First-principles data

Compound	Symmetry	System	Theory	Remark	Result	measured
La$_4$O$_5$	P-3m1, trigonal	-	r²SCAN	the magnetic order is undecided	net magnetic moment μ 0.00 Bohr magnetons per atom	-
S	R-3, rhombohedral	(10-11)-oriented surface	r2SCAN+D4	-	E$_{surf}$ 0.13 J/m2	-
Tc$_2$OBr$_2$Cl$_4$	C2/m, monoclinic	(10-1)-oriented surface	r2SCAN+rVV10	-	E$_{surf}$ 0.17 J/m2	-
TaMn3Pd12	P4/mmm	(100) surface	r²SCAN	-	E$_{surf}$ 1.83 J/m2	-
Li$_2$ZnGe	F-43m, cubic	-	r²SCAN	-	net magnetic moment μ 0.00 Bohr magnetons per atom	-
Li2YMn2Zr2N6H	Cm	-	HSE	-	average altermagnetic spin splitting (HSE06) 0.072 eV	-
Hf$_2$TiN$_4$	Cmc2$_1$, orthorhombic	-	PET-MAD, harmonic, on a structure that the potential relaxed and DFT didn't	-	frequency of the softest zone-centre optic mode with a machine-learning interatomic potential (negative when imaginary) 62 cm^-1; MLIP highest zone-center phonon frequency without the non-analytical correction 719 cm^-1; lowest cell-doubling zone-boundary phonon frequency (MLIP, imaginary modes shown as negative) 43 cm^-1; largest imaginary phonon frequency from a machine-learning potential (given as negative, 0 if none) 0 cm^-1; maximum phonon frequency (machine-learning potential) 739 cm^-1; ⟨ω$_{ph}$⟩ (ML potential) 378 cm^-1	-
Mn2HgSn	P4/mmm	-	r2SCAN+rVV10	-	heat of formation 0.02 eV atom⁻¹	-
MoSbO$_4$	Pna2$_1$, orthorhombic	-	r2SCAN+rVV10	-	heat of formation -1.85 eV atom⁻¹	-
Li$_2$Mn$_3$Rh$_2$O$_{10}$	I4$_1$, tetragonal	-	r2SCAN+U	the magnetic order is undecided	largest local moment 2.69 Bohr magnetons; μ_0M_s 0.59 T; energy change from FM to the most stable non-FM ordering 0.0 meV per magnetic atom	-
Hg$_4$InAsSe$_4$	R3m, rhombohedral	-	r2SCAN+rVV10	-	net magnetic moment μ 0.00 Bohr magnetons per atom	-
HfMnNiZn$_2$Ge$_4$	Amm2, orthorhombic	-	r²SCAN	the magnetic order is undecided	net magnetic moment μ 0.36 Bohr magnetons per atom	-
RuCu$_3$Si$_3$	P-1, triclinic	-	r²SCAN	-	crystallographic density D$_x$ 6.95 g/cm^3; energy above the convex hull of competing phases 80 meV/atom; atomisation energy per atom 4.77 eV atom⁻¹; electronic DOS g(E$_F$) 0.21 per eV per atom	-
AuGaSiO5	P21/c	-	r2SCAN+rVV10	-	computed band-gap energy 1.78 eV	-
Co$_3$B$_7$O$_{13}$I	R3c, rhombohedral	-	r2SCAN+U	-	volume 9.4 Å³/atom	Co3B7O13I (F-43c): volume 9.25 Å³/atom (diffraction)
Ba₂CuTaTe₅	P1	-	r²SCAN	-	heat of formation -0.93 eV atom⁻¹	-
Ti3NbAs5	C2/m	-	r2SCAN+rVV10	-	crystallographic density D$_x$ 6.35 g/cm^3; energy above the convex hull of competing phases 158 meV/atom; atomisation energy per atom 4.87 eV atom⁻¹; electronic DOS g(E$_F$) 0.45 per eV per atom	-
Co$_2$PdPtGe$_2$	P4mm, tetragonal	-	r²SCAN	-	compression modulus 173 GPa	-
TaW$_2$N$_5$	Pc, monoclinic	-	r²SCAN	-	crystallographic density D$_x$ 10.61 g/cm^3; energy above the convex hull of competing phases 109 meV/atom; atomisation energy per atom 6.65 eV atom⁻¹; electronic DOS g(E$_F$) 0.12 per eV per atom	-
CaCuAs	P6$_3$/mmc, hexagonal	-	r²SCAN	-	net magnetic moment μ 0.00 Bohr magnetons per atom	-
Sr3Y2Si3	P4/mbm	-	r²SCAN	-	volume 29.2 Å³/atom	-
SrCaFeNbO₆	C2/c, no. 15	-	r2SCANh	-	largest local moment 3.94 Bohr magnetons; μ_0M_s 0.00 T; energy change from FM to the most stable non-FM ordering -148 meV per magnetic atom	-
La$_2$CuO$_4$	Cmce, orthorhombic	-	derived from the RPA on the spins' coupling (on r2SCAN+U's orbitals)	-	RPA energy of the ferromagnetic state relative to the most stable antiparallel order 196 meV per magnetic atom	-
Ag$_2$CrCO$_2$F$_6$	P-1, triclinic	(-112)-oriented surface	r²SCAN	-	E$_{surf}$ 0.17 J/m2	-
Nb$_6$Mn$_6$BeSi$_3$As$_2$	P3, trigonal	double counting: fixed, bands: pbesol, kelvin: 600	PBEsol+DMFT at 600 K with a fixed double counting	-	magnetic-ion share of the DMFT DOS at the gap edge where that share is smaller (0 if gapless or if a wide band sets the gap) 0.00 %	-
TiMn$_2$C$_2$	P-3m1, trigonal	-	r²SCAN	-	crystallographic density D$_x$ 5.97 g/cm^3; energy above the convex hull of competing phases 77 meV/atom; atomisation energy per atom 5.64 eV atom⁻¹; electronic DOS g(E$_F$) 0.36 per eV per atom	-
Sc$_{11}$ZrCo$_7$B$_{16}$	P6/mmm, hexagonal	-	r²SCAN	-	crystallographic density D$_x$ 4.78 g/cm^3; energy above the convex hull of competing phases 80 meV/atom; atomisation energy per atom 5.85 eV atom⁻¹; electronic DOS g(E$_F$) 0.35 per eV per atom	-
RbVF$_3$	Pm-3m, cubic	-	r2SCAN+U	-	volume 14.7 Å³/atom	volume 14.63 Å³/atom (diffraction)
CdAs$_2$	I4$_1$22, tetragonal	-	r2SCAN+rVV10	-	crystallographic density D$_x$ 5.83 g/cm^3; energy above the convex hull of competing phases -25 meV/atom; atomisation energy per atom 2.62 eV atom⁻¹	density 5.88 g/cm³ (tetragonal)
Li$_{15}$Au	P-6m2, hexagonal	-	r²SCAN	-	heat of formation -0.08 eV atom⁻¹	-
PtSc$_2$S$_4$	P-1, triclinic	-	r2SCAN+rVV10	-	heat of formation -1.66 eV atom⁻¹	-
Sr$_3$La$_2$Sb$_4$	P2$_1$/c, monoclinic	-	r²SCAN	-	heat of formation -1.37 eV atom⁻¹	-